Simulation summary

- InAlS3 (space group #161), +2% equibiaxial strain in (0001), other strain components zero: HSE06@PBE calculated smallest direct gap 2.425 eV
- Hf5Fe4Ga (space group #123): DFT (PBEsol) bulk modulus 167 GPa
- ZnPtSn (space group #216): r2SCAN meta-GGA volume 19.5 Å³ per atom
- Ag2CuAl5 (space group #65), ε_biax = -1.5% in the (010) plane: r2SCAN meta-GGA lattice constant a 5.479 Å, lattice constant b 16.01 Å, lattice constant c 2.793 Å, density 5.616 g/cm³, mean distance to the nearest neighbour 2.715 Å, shortest distance from Al to its first shell of neighbours 2.698 Å
- Ga3NAs2 (space group #119), ε_biax = +1.6% in the (001) plane: r2SCAN meta-GGA lattice constant a 3.815 Å, lattice constant c 15.43 Å, density 5.515 g/cm³, mean distance to the nearest neighbour 2.263 Å, shortest distance from As to its first shell of neighbours 2.402 Å, longest distance from As to its first shell of neighbours 2.406 Å
- MgAg2GeTe4 (space group #40): HSE06 hybrid DFT energy relative to the I-42m order -5.180 meV/atom
- Ba5Bi4 (space group #64), 2 GPa: HSE06 hybrid DFT calculated smallest direct gap 0.834 eV
- BaCF (space group #12), shear strain of +3% between the [100] and [010] directions: BLYP+D3 electron effective mass 0.90 electron masses
- Ba2Fe2OSe2H2 (space group #139): DFT-LDA calculated band gap 0.00 eV
- Mg2SnZnO4 (space group P2/m), at 8 GPa: TM (remark: doubtful: the gap is so narrow that the bands may be inverted) hole mass (harmonic mean over directions) 0.830 m_e
- TiReS4 (space group P-3m1), at 3 GPa: HSE06 hybrid DFT magnetic moment 0.14 μB per atom
- Zr5Zn2C3 (space group #166): HSE06 hybrid DFT calculated band gap 0.00 eV
- Rb2K2AuBr2Cl (space group P2/m), +3.6% biaxial strain in the (001) plane, other dimensions held: revPBE0 calculated smallest direct gap 4.582 eV
- orthorhombic Cu2GeSe3: r2SCAN meta-GGA volume 21.6 Å³ per atom; vs measured: Cu2GeSe3 (Cc): volume = 21.48 Å³/atom (293 K, diffraction)
- RuO4 (space group C2/c): PBEsol0 calculated band gap 4.22 eV
- C7H8N4S (space group P21), at 2 GPa: DFT-LDA calculated smallest direct gap 2.476 eV
- HfZr2Pt4As4 (space group #121): HSE06 hybrid DFT calculated band gap 0.92 eV
- In4AlP4Sb (space group #44), ε_biax = -3% in the (001) plane: HSE06 hybrid DFT (remark: doubtful) extinction coefficient at 589 nm 0.231
- Ca2NCl (space group #166), shear strain of +3% between the [1-100] and [11-20] directions: DFT (PBEsol) (remark: without LO-TO splitting) highest zone-center phonon 434 cm⁻¹
- AlRuO3 (space group #221): MACE-MPA-0 (machine-learned potential) shear modulus (Hill average) 14.83 GPa, Young's modulus (Hill average) 43.14 GPa, elastic constant C11 183.6 GPa, elastic constant C12 142.8 GPa, elastic constant C44 11.97 GPa, Poisson's ratio (Hill average) 0.454
- Rh4NiCu (space group P3m1), -1.6% uniaxial strain along [0001]: SCAN+rVV10 density of states within about 0.2 eV of the Fermi level 1.185 states/eV per atom, spin polarisation near the Fermi level -2.84 %, largest spin moment on one atom 0.992 μB
- In4Ga2Se5S (space group #156), +2.4% axial strain in the [1-100] direction: HSE06+D3 volume 28.1 Å³ per atom
- NbV5 (space group P-3m1), +2% uniaxial strain along [0001]: r2SCAN meta-GGA volume 14.2 Å³ per atom
- Y2Mn3FeSi4 (space group P-4m2): PET-OMat-S (machine-learned potential) lowest optical phonon at the zone centre (negative if imaginary) 112.4 cm⁻¹